Computed values

We ran PBE on δ-TiH₂ and found that its cell volume per atom is 7 Å³/atom. In experiments on it, the volume is 7.25 Å³/atom (diffraction). We ran PBEsol on trigonal MgCdHg₄O₆ in P3m1 and found that its cell volume per atom is 16 Å³/atom. We ran PBEsol on hexagonal Mg₄Ga₂O₇ in P6₃/mmc (at 4 GPa) and found that its cell volume per atom is 11 Å³/atom. When rhombohedral InBN₂ in R3 is calculated with PBEsol, the cell volume per atom is 12 Å³/atom. We ran PBE on monoclinic Cu₂As₂O₇ in C2 (-2% biaxial strain in the (100) plane) (remark: not the ground state) and found that its cell volume per atom is 13 Å³/atom. Experiment gives unstrained Cu2As2O7 (C2/c) a volume of 12.40 Å³/atom (293 K, diffraction). We ran PBE+U on orthorhombic ordered Hf₀.₅Ti₀.₅O₂ in Pmmn and found that its cell volume per atom is 11 Å³/atom. When orthorhombic ordered Ge₀.₂₅Si₀.₇₅ in Fmm2 is calculated with GFN1-xTB (tight binding), the cell volume per atom is 24 Å³/atom. We ran PET-MAD-S 1.6 (machine-learned potential) on orthorhombic ordered Mg₀.₅Zn₀.₅O in Pmc2₁ (-1.6% uniaxial strain along [100]) and found that its cell volume per atom is 12 Å³/atom. We ran PBE on rhombohedral CaSnSe₂ in R3̄m (+1.5% biaxial strain in the (11-20) plane) and found that its cell volume per atom is 28 Å³/atom. We ran SevenNet-0 (machine-learned potential) on cubic Y₃Ni₆Si₂ in Im3̄m (-1.2% uniaxial strain along [111]) and found that its cell volume per atom is 15 Å³/atom. We ran PET-MAD-S 1.6 (machine-learned potential) on monoclinic TaNb₅AsP₅ in Cm (+1.5% biaxial strain in the (010) plane) and found that its cell volume per atom is 16 Å³/atom. We ran r²SCAN on tetragonal ordered Sc₀.₈Al₀.₂N in I4/mmm (at 7.5 GPa) and found that its cell volume per atom is 11 Å³/atom. When monoclinic GaAlS₃ in Cc (+1.5% biaxial strain in the (001) plane) is calculated with PET-OMat-S (machine-learned potential), the cell volume per atom is 23 Å³/atom. When γ-CsPbBr₃ is calculated with LDA (remark: doubtful: it relaxed to a cell whose proportions differ from the given one's by over 8%), the cell volume per atom is 36 Å³/atom. In the lab, it shows a volume of 39.83 Å³/atom (diffraction). When α-WO₃ in P4/ncc is calculated with PBE, the cell volume per atom is 14 Å³/atom. As measured, it has a volume of 13.74 Å³/atom (diffraction). We ran PBEsol+D3(BJ) on Ga2TeSe in P-6m2 (-1.6% uniaxial strain along [1-100]) and found that its cell volume per atom is 25 Å³/atom.